ordered Hf0.5Zr0.5N (P-6m2) | PET-MAD-S 1.6 (machine-learned potential) | V/N 11.8 Å3/atom
WZ gallium arsenide, at 2 GPa | GFN1-xTB (tight binding) | V/N 23.3 Å3/atom; vs observed: GaAs (F-43m) at ambient pressure: volume = 22.59 Å³/atom (diffraction)
CuGaOSe (R3m) | MACE-MPA-0 (machine-learned potential) | V/N 17.1 Å3/atom
brookite (titanium dioxide) | GFN1-xTB (tight binding) | V/N 9.6 Å3/atom; vs observed: volume = 10.72 Å³/atom (diffraction)
HoFe6Ge6 (Cmcm) | GGA-PBE | V/N 14.2 Å3/atom
open-framework silicon (Si24) | GGA-PBE | V/N 22.0 Å3/atom; vs observed: Si (Fd-3m): volume = 20.02 Å³/atom (298 K, diffraction)
hcp titanium | GGA-PBE | V/N 17.4 Å3/atom; vs observed: volume = 17.66 Å³/atom (diffraction)
Si8C5Ge3 (Pm), at 20 GPa | SevenNet-l3i5 (machine-learned potential) | V/N 12.2 Å3/atom